CuGe3As4 [Pmn21]
functional: PET-OMat-S (machine-learned potential)
volume: 23.7 Å³ per atom

Mo4CoGaSe7S [R3m]
functional: PET-OMat-S (machine-learned potential)
volume: 20.1 Å³ per atom

PbCd3SSe3 [Pmm2]
functional: DFT (r2SCAN)
volume: 30.4 Å³ per atom

Lu8O8H5F3 [R3m]
functional: r2SCAN+rVV10
volume: 11.9 Å³ per atom

TaNb2Mo2W [C2/m]
functional: DFT (r2SCAN)
volume: 16.7 Å³ per atom

bismuth tantalate (BiTaO4) [Cm]
functional: DFT-PBEsol
volume: 15.1 Å³ per atom
experimental value: BiTaO4 (Pnna): volume = 13.72 Å³/atom (diffraction)

Hg6ZnCd5Se4Te8 [Fmm2]
functional: Stillinger-Weber (force field)
volume: 31.2 Å³ per atom

La3Au2Ag3 [P-62m]
functional: DFT (r2SCAN)
volume: 25.6 Å³ per atom